crystal; symmetry; system; functional; remark; E_vac − E_CBM [eV]; measured
Sb2STe2; R3m; sheet, 1 layer; PBE+D3(BJ); doubtful; 4.84; -
ordered GaTe0.5Se0.5; P-3m1; nanosheet, 1L; PBE+D3(BJ); doubtful; 4.18; -
orthorhombic GeSe; -; nanosheet, 2-layer-thick film; HSE06@PBE; -; 3.30; GeSe (Pnma): electron affinity 4.27 eV (ionisation energy less the band gap)
zinc-blende CdSe (1 1 0); -; film thickness 13.2 Å; revPBE; -; 4.43; CdSe (hexagonal, P63mc): electron affinity 4.95 eV